## ordered Sn0.25Ge0.25Si0.5O2 (Cmm2), -2% [100] uniaxial strain
DFT (PBE) results
longest distance from Si to its first shell of neighbours: 1.909 Å
mean transverse strain: 0.266 %

## BiSbSe3 (Cm), at 4.5 GPa
PBE+D3(BJ) results
volume: 24.2 Å³/atom

## K3Re2OBr10 (I4/mmm)
DFT (PBEsol) results
largest spin moment on one atom: 1.099 μB

## Y3LuO6 (yttrium lutetium oxide) (R3), fixed Y3ScO6 cell
rSCAN results
computed band gap: 5.02 eV

## TiVCo2 intermetallic (Pmm2), biaxially strained by -1.2% in the (001) plane
DFT (PBE) results
longest distance from Ti to its first shell of neighbours: 3.225 Å
strain normal to the (001) plane: 1.264 %

## murashkoite (FeP), biaxially strained by -2% in the (001) plane
DFT (PBEsol) results
remark: not the ground state
magnetic moment: 0.16 μB/atom

## InGa2P3 (indium gallium phosphide) (Cc)
PET-OMAD-S (machine-learned potential) results
remark: without LO-TO splitting
highest zone-center phonon: 365 cm-1

## WO2 (tungsten oxide), atomically thin sheet
PBE0@PBE results
electron affinity: 4.33 eV

## YGaN2 (R-3m)
DFT (PBEsol) results
remark: without LO-TO splitting
highest zone-center phonon: 585 cm-1

## KFeHf2O6 (Amm2)
TPSS results
remark: doubtful: it includes the strain energy of another functional's geometry
formation energy: -2.50 eV/atom

## WP2 (tungsten phosphide) (C2/m)
DFT (r2SCAN) results
density of states within about 0.2 eV of the Fermi level: 0.268 states/eV per atom

## NiMn2Zn intermetallic (P4/mmm)
DFT (r2SCAN) results
volume: 13.2 Å³/atom

## CdSnSi2O6 (C2/c)
DFT (r2SCAN) results
shortest distance from Cd to its first shell of neighbours: 2.264 Å
longest distance from Cd to its first shell of neighbours: 2.426 Å

## Pb2TiSnO6 (P4/mmm)
TPSS results
hole mass (harmonic mean over directions): 0.519 m_e

## WCoAl (P3112)
MACE-MPA-0 (machine-learned potential) results
volume: 13.4 Å³/atom

## γ-CuBr
PET-MAD-S 1.6 (machine-learned potential) results
remark: without LO-TO splitting
highest zone-center phonon: 136 cm-1
measured: highest zone-centre phonon 135 cm⁻¹ (77 K, inelastic neutron scattering)

## La2ScBiO6 (lanthanum scandium bismuth oxide) (P4/mmm), external pressure of 3 GPa
PET-OMat-S (machine-learned potential) results
volume: 15.2 Å³/atom

## 4H-SiC
HSE06@PBE results
computed smallest direct gap: 4.422 eV
measured: SiC (cubic, F-43m): smallest direct gap 6.0 eV (300 K)

## ordered Ge1.5Si1.5N4 (P-6), biaxially strained by -2% in the (0001) plane
DFT (PBEsol) results
volume: 11.0 Å³/atom

## B2 MnNi (Pm-3m)
DFT (PBE) results
remark: not the ground state
lattice constant a: 2.896 Å
density: 7.769 g/cm³
mean distance to the nearest neighbour: 2.508 Å
shortest distance from Ni to its first shell of neighbours: 2.508 Å
longest distance from Ni to its first shell of neighbours: 2.508 Å
measured: a = 2.97 Å (β, cubic, powder, precipitate isolated from aged Fe-Ni-Mn martensite, X-ray diffraction)

## Co2PtSi6 (cobalt platinum silicide) (P-3m1)
MACE-MPA-0 (machine-learned potential) results
bulk modulus: 173 GPa

## ordered Hg0.5Zn0.5S0.5Se0.5 (R3m), biaxially strained by +3% in the (0001) plane, cell otherwise fixed
DFT (PBE) results
mean distance to the nearest neighbour: 2.529 Å
shortest distance from Se to its first shell of neighbours: 2.494 Å
longest distance from Se to its first shell of neighbours: 2.689 Å

## CoCuSn2 intermetallic (P-3m1)
DFT (r2SCAN) results
density of states within about 0.2 eV of the Fermi level: 0.583 states/eV per atom
mean Fermi velocity: 5.914 10⁵ m/s

## In2AuSb3 (indium gold antimonide) (Cm), Cm-type ordering
RPBE results
density of states within about 0.4 eV of the Fermi level: 0.473 states/eV per atom